Computed values

Within r²SCAN, Ag3Bi5Br12 (space group R3) is found to have a volume per atom of 36.0 Å³/atom.
Within r²SCAN, Ni2RuZnGa2 (space group Amm2, No. 38) is found to have a theoretical density of 9.44 g/cm3, a cohesive energy of the solid of 4.14 eV atom⁻¹ and an electronic density of states at the Fermi level N(E_F) of 0.275 per eV per atom.
BaMn2O3 (space group Immm, No. 71) was studied in r²SCAN+U, where its formation energy per atom equals -2.31 eV atom⁻¹.
CsAlSiO4 (space group F-43m, No. 216) was studied in r²SCAN, where its formation energy per atom equals -3.00 eV atom⁻¹.
Within r²SCAN, NaYO2 (space group C2/m, No. 12) is found to have a volume per atom of 13.6 Å³/atom. Experiment gives NaYO2 (C2/c) a volume of 13.62 Å³/atom (diffraction).
Within r²SCAN, the PaON(102) surface (space group P4/nmm, No. 129) is found to have an ionization potential of 5.65 eV.
Within r²SCAN, YBi2O4I (space group P4/mmm, No. 123) is found to have a formation energy per atom of -2.09 eV atom⁻¹.
Re(0001) with a surface layer of Pt3Ag (T = 180 °C, strain = −0.5%) was studied in RPBE harmonic vibrations, where its metal–adsorbate stretching frequency of CO adsorbed atop equals 437 cm⁻¹ and its C-O stretch freq. (CO, top site) equals 2037 cm⁻¹.
Within r²SCAN+rVV10, GdBrCl2 (space group Cm, No. 8) is found to have a volume per atom of 32.7 Å³/atom.
the Y2Ru2Rh3B4(010) surface (space group Fmmm, No. 69) was studied in RPBE, where its RPBE-calculated nitrogen adsorption energy ΔE_N* equals -1.10 eV.
Within r²SCAN, MgCu4Sn-type YMgNi4 is found to have a formation energy per atom of -0.34 eV atom⁻¹.
Within r²SCAN, the Ca4IrAl3Si2(001) surface (space group Amm2, No. 38) is found to have a surface formation energy of 0.57 J/m².
Tb6Ni2Pb (space group Immm, No. 71) was studied in r²SCAN (remark: 4f levels left out), where its calculated energy gap equals 0.00 eV.
DyCo2Si2 (space group I4/mmm, No. 139) was studied in r²SCAN (remark: 4f moments left out), where its net magnetization equals 0.00 Bohr magnetons per atom.
Within PySCF (B3LYP, small basis), HF + O=C(O)C(Cl)(Cl)Cl (235 °C, 20000 Pa) (remark: the pressure is the additive's, beside 1,000 Pa of HF) is found to have a nitride etch rate via the additive pathway normalized to the total nitride etch rate of 0.88, an E_TS (additive-assisted, on oxide) of 0.05 eV, a log₁₀(nitride etch rate, nm/min) of -1.46 and a log₁₀(selectivity for nitride) of 2.80.
CaZn3C2O8 (space group P21/m) was studied in HSE06, where its calculated minimum direct energy gap equals 4.90 eV.
the compound AuCu (B2) with copper richness equal to 0 was studied in PBE surface energies in the Wulff construction, where its fractional area of exposed {100} planes equals 2.36 % and its proportion of the predominant facets equals 45.6 %.
Within HSE06+D3, Nb2WO6(SeO3)2 (space group R-3, No. 148) (without spin polarization) is found to have a volume per atom of 14.2 Å³/atom.
GaAs containing 10^15.5 Zn atoms/cm³, grown at 600 °C and anion richness 0.7 (0 = anion-poor, 1 = anion-rich) was studied in VASP (PBEsol with hybrid band edges) (remark: in holes, at the solubility limit), where its log10 of the doping limit per cubic centimeter equals 19.71.
InCl (space group Cmcm) was studied in r²SCAN+rVV10, where its sliding barrier ΔE_slide equals 5.45 meV/Å² and its sliding barrier ΔE_slide (larger value if there are two inequivalent gaps) equals 5.45 meV/Å².
Within HSE (25% exact exchange in Si, 33% in Ge) defect energies in mass action, silicon alloyed with 7% germanium and grown at 900 °C with 10^18.55 boron atoms per cubic centimeter is found to have a log10 of the hole concentration in cm⁻³ of 18.55 and a chemical potential excess over saturation of -0.140 eV.
Within r²SCAN+rVV10, CsHgSbSe3 (space group P21/c) is found to have a formation energy per atom of -0.66 eV atom⁻¹.
Sr3WN4 (space group Pbca) was studied in r²SCAN, where its formation energy per atom equals -1.18 eV atom⁻¹.
NbZnGa (space group I41/amd) was studied in GGA-PBE, where its formation energy per atom equals -0.24 eV atom⁻¹.